Crystal  Symmetry  System  Functional  Remark  Theoretical band gap [eV]  experimental value
orthorhombic PdGeS  Pca2_1, #29  +1.5% biaxial strain in the (010) plane, other dimensions held  HSE06 hybrid DFT  -  0.4  -
DyCuPb  F-43m  -  HISS  -  0.0  -
beta-brass (CuZn)  Pm-3m, #221  -0.75% biaxial strain in the (111) plane  DFT-LDA  -  0.0  unstrained CuZn (Pm-3m): band gap = 0 eV (metallic, no gap)
BaRh2Sb2  I4/mmm  -  DFT (PBEsol)  -  0.0  -
orthorhombic Ba2HfSTe2Se  Immm, #71  -  M11  -  5.4  -
hexagonal yttrium(III) chloride (YCl3)  P6_3/m, #176  -  revM06  -  7.2  -
monoclinic RbKMg2BiSb  C2, #5  -  B1WC  -  1.4  -
monoclinic ZrTi2VC4  C2/m, #12  -1.2% biaxial strain in the (001) plane  DFT (PBEsol)  -  0.0  -
monoclinic Ca2NiN2  C2/m, #12  -0.5% uniaxial strain along [010]  HISS  doubtful  0.9  -
Li2BaSiO4  I-42m  +1% biaxial strain in the (100) plane  HSE06 hybrid DFT  -  6.3  -
monoclinic Cu2HgGeSeTe3  Cm, #8  +2.4% biaxial strain in the (001) plane  HSE06 hybrid DFT  doubtful  0.2  -
Zr4S2Se5Te  P3m1  +1.5% biaxial strain in the (0001) plane  rev-vdW-DF2  -  0.0  -
tetragonal aluminium sulphide (Al2S3)  I4_1md, #109  on the lattice of Al2Se3  DD-r2SCANH  -  5.2  unstrained Al2S3 (α, P61): band gap = 4.1 eV (300 K)
orthorhombic Ti2NbSb  Ama2, #40  -  OFR2  -  0.0  -
carbon dioxide phase III  -  +2.4% uniaxial strain along [100]  DFT-LDA  -  6.3  -
cubic Ca6VSO7  F-43m, #216  -  DFT-LDA  -  0.0  -
monoclinic C6Cl2N2S4  P2_1/c, #14  -  DFT-LDA  -  0.8  -
orthorhombic Ag2GeSSe2  Cmc2_1, #36  +1.2% biaxial strain in the (001) plane  HSE06 hybrid DFT  -  1.2  -
monoclinic C26H10F4S4  P2_1/c, #14  at 1 GPa  DFT-LDA  -  1.9  -
triclinic Sn2TiGe3Se12  P1, #1  -  HSE06 hybrid DFT  -  1.8  -
rhombohedral NaLiGeTeO6  R3, #146  +2% biaxial strain in the (0001) plane  WC  -  3.0  -
Ba2LaCoO6  Fm-3m  +2% biaxial strain in the (001) plane, other dimensions held  PBEsol+DMFT  -  0.5  -
tetragonal Zr2PdCu  P4/mmm, #123  +1% uniaxial strain along [110]  DFT-LDA  -  0.0  -
C40 titanium disilicide  -  -2% biaxial strain in the (10-10) plane  DFT-LDA  -  0.0  unstrained TiSi2 (ε): band gap = 0 eV (metallic, no gap)
orthorhombic Na2FeSnS4  Fmm2, #42  -  HSE06 hybrid DFT  -  2.1  NaSn0.5Fe0.5S2 (alloy, trigonal, R-3m): band gap = 1.5 eV (powder)
cubic tin(IV) selenide (SnSe2)  Pa-3, #205  -  r2SCAN+rVV10  -  0.0  SnSe2 (phase not stated): band gap = 1.0 eV (single crystal, indirect, forbidden transitions, optical absorption)
cubic lead(II) selenide (PbSe)  Pm-3m, #221  at 2 GPa  HSE06 hybrid DFT  -  0.0  PbSe (halite, Fm-3m) at ambient pressure: band gap = 0.26 eV (298 K)
CS2  Cmce  at 4 GPa  QSGW  -  4.5  -
MoReSe4  -  sheet, +1% uniaxial strain along a shortest lattice vector, other dimensions held  DFT (PBEsol)  -  0.0  -
beta-magnesium molybdate  -  -  GLLB-SC  -  6.0  band gap = 4.97 eV (single crystal, optical absorption edge)
monoclinic C20H8S2  P2_1/c, #14  at 4.5 GPa  r2SCAN+D3(BJ)  -  2.0  -
LiFeBr2I2  C2  +1.5% biaxial strain in the (001) plane  HSEsol  -  2.6  -